DFT-PBEsol predicts that monoclinic MgGa2Se2Te2 [C2, #5] (+2% biaxial strain in the (100) plane, other dimensions held) has a static dielectric constant κ of 11.0.

DFT-HSE06 predicts that chalcopyrite MgSiAs2 has a computed minimum direct band gap of 1.815 eV. When it is measured, the band gap is 1.83 eV.

DFT-r2SCAN gives InAl3P2Sb2 [P3m1] a computed minimum direct band gap of 0.718 eV.

DFT-r2SCAN gives monoclinic Cu2HgSiSe3S [Cm, #8] an effective mass of electrons of 0.09 m₀.

DFT (LDA) gives cubic ordered Mg0.5Zn0.5Cu [Fm-3m, #225] (remark: without LO-TO splitting) an ω_max(Γ) of 306 1/cm.

DFT-PBEsol predicts that tetragonal BaSr3Ni4Si4 [I4mm, #107] (+2.25% biaxial strain in the (100) plane, other dimensions held) has a lowest zone-center optical phonon frequency (negative if imaginary) of 62.92 1/cm.

DFT-HSE06 gives rhombohedral Mg2Zn3Se3Te2 [R3m, #160] a computed VBM–CBM gap of 1.72 eV.

r2SCAN0 gives PtSiS [Pca21] (at 15 GPa) a computed minimum direct band gap of 3.594 eV.

PET-OMAD-S (machine-learned potential) gives RhAs2 [P21/c] a Hill-averaged shear modulus G_H of 74.73 GPa, a Hill-averaged Young's modulus of 189.4 GPa, a Poisson's ratio ν_H in the Hill approximation of 0.267, a v_L (polycrystal) of 5.378 km s⁻¹, an aggregate shear-wave velocity V_S of 3.031 km s⁻¹ and an elastic-constant Debye temperature T_D of 388.9 K.

MACE-MPA-0 (machine-learned potential) gives tetragonal La4Pd2Zn2BC [I4/mmm, #139] a formation energy per atom of -0.30 eV/atom.

N12-SX gives MgPt2Ga [P4/mmm] a DOS near E_F (about ±0.2 eV) of 0.189 states/eV per atom.

revTPSS gives tetragonal MgY2 [P4/mmm, #123] a DOS near E_F (about ±0.2 eV) of 1.378 states/eV per atom.